PET-OMAD-S (machine-learned potential) predicts that Al_Si (site 1 of 5) in C1 Ge5 Si5 Sn1 [Pm] (1 in 10) has a substitution energy of -0.92 eV.
HSE06@PBE gives Zn6MoWN8 [Pm] a calculated band gap of 3.68 eV.
DFT-PBE predicts that a neutral H interstitial in spinel CdGa2O4 [Fd-3m] (28-atom cell, from the pure elements) has a formation energy of 1.41 eV.
PBE0 gives thortveitite-type Cd2V2O7 a calculated smallest direct gap of 4.932 eV.
DFT-PBEsol gives a Fe6 Mn1(100) slab [C2/m] (4.4 Å film) a net magnetic moment of 2.38 μB/atom.
DFT-PBEsol predicts that Au1 Cu1 Sn2 [P3m1] has a density of states within about 0.4 eV of the Fermi level of 0.329 states/eV per atom.
SevenNet-0 (machine-learned potential) gives Ag2 Sn1 Te3 [Imm2] a volume of 34.7 Å³/atom.
DFT-PBE predicts that C3 Ge1 [P-4m2] has a density of 5.178 g/cm³, a mean distance to the nearest neighbour of 1.729 Å, a mean distance from C to its 4 nearest neighbours of 1.749 Å and a mean distance from Ge to its 4 nearest neighbours of 1.915 Å.
PET-OMat-S (machine-learned potential) gives Y_Hf (site 2 of 3) in ordered Hf0.75Zr0.25S1.75Se0.25 [P1] (1 in 6) (remark: doubtful: it includes the strain energy of another functional's geometry) a substitution energy of 0.55 eV.
AM05 gives N_O (next to 2 Ru) in O6 Ru1 Sr2 Ti1 [P4/mmm] (8.33% N) a density of states within about 0.4 eV of the Fermi level of 0.155 states/eV per atom.
DFT-PBE predicts that B1 Ga1 Sb2 [R3m] has a density of states within about 0.4 eV of the Fermi level of 0.091 states/eV per atom.
DFT-PBE gives thortveitite-type Y2Si2O7 a shear modulus (Hill average) of 59.82 GPa, a Young's modulus (Hill average) of 156.8 GPa, a Poisson's ratio (Hill average) of 0.311, a longitudinal speed of sound in a polycrystal of 7.455 km/s, a transverse speed of sound in a polycrystal of 3.907 km/s and an elastic Debye temperature of 548.7 K. Experimentally, Y2Si2O7 (C2/m) has a shear modulus of 65 GPa, a Young's modulus of 170 GPa and a Poisson's ratio of 0.32.